DFT results

When a neutral interstitial H atom in In₂AlP₂Sb [I4mm, No. 107] (calculated in a cell of 30 atoms) is calculated with PBEsol, the density of states within about 0.4 eV of the Fermi energy is 0.253 states/eV per atom.
When a (11-20)-oriented WZ InP surface (8.4 Å thick layer) is calculated with PBE, the ionization energy is 5.40 eV. As measured, InP (F-43m) has an ionisation energy of 5.75 eV.
When a (111) film of Rh (about 11 Å thick, with Cu for the outermost Rh) is calculated with PBEsol, the density of states within about 0.2 eV of the Fermi energy is 1.129 states/eV per atom.
When the (10-10) surface of MgZnO2 [R-3m] (5.3 Å film) is calculated with HSE06@PBE, the calculated lowest direct bandgap is 2.651 eV. When MgZnO2 (alloy, P63mc) is measured, the band gap is 4.5 eV (film).
When Ti₂C [Fd-3m, No. 227] is calculated with LDA, the density of states within about 0.4 eV of the Fermi energy is 0.524 states/eV per atom.
When a neutral missing Si atom in ZnSiO₃ [C2/m, No. 12] (calculated in a cell of 30 atoms) is calculated with r2SCAN+rVV10, the net spin magnetisation per cell is 4 μB and the maximum atom-resolved spin moment is 0.577 μB.
When a (110)-oriented Fe₂CoAl surface [P4/mmm, No. 123] (3.8 Å thick layer) is calculated with PBEsol, the density of states within about 0.2 eV of the Fermi energy is 0.900 states/eV per atom, the spin polarization ratio near the Fermi energy is -58.92 % and the maximum atom-resolved spin moment is 2.435 μB.
We ran LDA on the (001) surface of Ge2Si3 [C2/m] (10.6 Å film, hydrogen-capped) (remark: doubtful: it includes the strain energy of another functional's geometry) and found that its surface energy γ relative to the bulk crystal and gas-phase H₂ is 0.252 J/m2.
We ran PBE on a (100)-oriented PdNiGe₂ surface [Pmn2₁, No. 31] (3.6 Å thick layer) and found that its mean distance to the closest neighbouring atom is 2.476 angstrom, its vertical distance between the film's topmost and bottommost nuclei is 2.684 angstrom and its shortest interatomic distance is 2.476 angstrom.
When a (11-20)-oriented In₂Al₃As₄Sb surface [R3m, No. 160] (4.2 Å thick layer) is calculated with PET-MAD-S 1.6 (machine-learned potential), the E_surf is 0.53 J/m2.
We ran LDA on a N substitutional on Se in rock-salt LaSe [Fm-3m, No. 225] (1/16 substitution) and found that its energy of substitution is 1.50 eV.
We ran PBE+D3(BJ) on a (11-20)-oriented CuPt-ordered Ga₀.₅Al₀.₅As surface [R3m, No. 160] (14.0 Å thick layer) and found that its ionization energy is 5.11 eV.
We ran PBE on NbW₂MoSi₈ [Cmmm, No. 65] (remark: doubtful: it includes the strain energy of another functional's geometry) and found that its E_form is -0.39 eV per atom.
We ran r2SCAN on a (11-20)-oriented ordered ZnS₀.₇₅Te₀.₂₅ surface [P3m1, No. 156] (7.8 Å thick layer) (remark: doubtful: it includes the strain energy of another functional's geometry) and found that its E_surf is 0.31 J/m2.
When a (10-10)-oriented CdSn₂Te₃ surface [P-3m1, No. 164] (15.5 Å thick layer) is calculated with WC, the E_surf is 0.44 J/m2.
We ran HSE06@PBE on Cd₃ZnTe₃Se [R3m, No. 160] and found that its calculated electronic band gap is 1.24 eV.
When HfGeO₄ [P2/c, No. 13] is calculated with PBEsol, the mean separation ⟨d⟩ between germanium and its 6 closest neighbors is 1.926 angstrom.
We ran PBE+D3(BJ) on a sheet of InGaSe2 [R3m] (4 layers) and found that its mean distance to the closest neighbouring atom is 2.571 angstrom, its thickness between the outermost atoms is 29.47 angstrom and its average interlayer distance d is 8.119 angstrom.
We ran rigid-ion Morse (force field) on SiO₂ [I4₁/amd, No. 141] (remark: doubtful: it relaxed to a cell whose proportions differ from the given one's by over 8%) and found that its average volume per atom is 9.0 A^3/atom. Experimentally, SiO2 (P3121) has a volume of 12.56 Å³/atom (diffraction).
When AuGaAl [R-3m, No. 166] is calculated with PBEsol, the cell parameter a is 4.270 angstrom, the cell length c is 20.92 angstrom, the ρ_calc is 8.855 g/cm^3, the mean distance to the closest neighbouring atom is 2.598 angstrom and the shortest interatomic distance is 2.580 angstrom.
We ran LDA on a sheet of rhombohedral BiI3 [R-3] (1 layer) and found that its E_vac − E_CBM is 4.13 eV.
When a (11-20)-oriented wurtzite CdTe surface [P6₃mc, No. 186] (7.0 Å thick layer) is calculated with PBE+D3(BJ), the E_vac − E_CBM is 3.73 eV. As measured, CdTe (zinc blende, F-43m) has an electron affinity of 4.28 eV (300 K).
We ran rev-vdW-DF2 on Si6GeC3Sn2 [Cm] and found that its E_form is 0.40 eV per atom.
When KAg₂AsO₄ [I-42m, No. 121] is calculated with r2SCAN+D4, the average volume per atom is 15.1 A^3/atom. Experimentally, KAg2AsO4 (I-42m) has a volume of 15.42 Å³/atom (293 K, diffraction).
We ran PBE on a neutral missing Hf atom in NiHfO₃ [R-3, No. 148] (calculated in a cell of 40 atoms) and found that its mean outward NN displacement Δr around the defect is 0.194 angstrom and its max. displacement of host atoms is 0.317 angstrom.
We ran HSE06@PBE on a (11-20)-oriented ordered KCl₀.₅Br₀.₅ surface [R-3m, No. 166] (6.8 Å thick layer) and found that its ionization energy is 6.42 eV.
When a (110)-oriented IrCoAl₂ surface [Fm-3m, No. 225] (8.3 Å thick layer) is calculated with RPBE, the density of states within about 0.2 eV of the Fermi energy is 0.617 states/eV per atom.
When a neutral missing Al atom (site 1 of 3) in ordered Ta₀.₅Nb₀.₅Al₃ [Cmmm, No. 65] (biaxially strained by -0.75% in the (010) plane (tetragonal {001}), cell of 32 atoms) is calculated with PBE, the density of states within about 0.4 eV of the Fermi energy is 0.291 states/eV per atom.
When a (010)-oriented TiSi surface [Cmmm, No. 65] (8.4 Å thick layer) is calculated with PBEsol (remark: doubtful: it includes the strain energy of another functional's geometry), the E_surf is 1.40 J/m2.
We ran PBEsol on a (110) film of GaP (around 10 angstroms thick, outermost phosphorus swapped out for antimony) and found that its mean distance to the closest neighbouring atom is 2.371 angstrom, its thickness between the outermost atoms is 8.887 angstrom and its dNN between a substituted site and the rest of the film is 2.541 angstrom.
When a (100)-oriented Y₂AlSi₂ surface [Immm, No. 71] (8.1 Å thick layer) is calculated with PBEsol, the E_surf is 1.58 J/m2.
When Bi₂Sb₂Se₃STe₂ [Pm, No. 6] is calculated with HSE06+D3(BJ), the calculated lowest direct bandgap is 0.915 eV.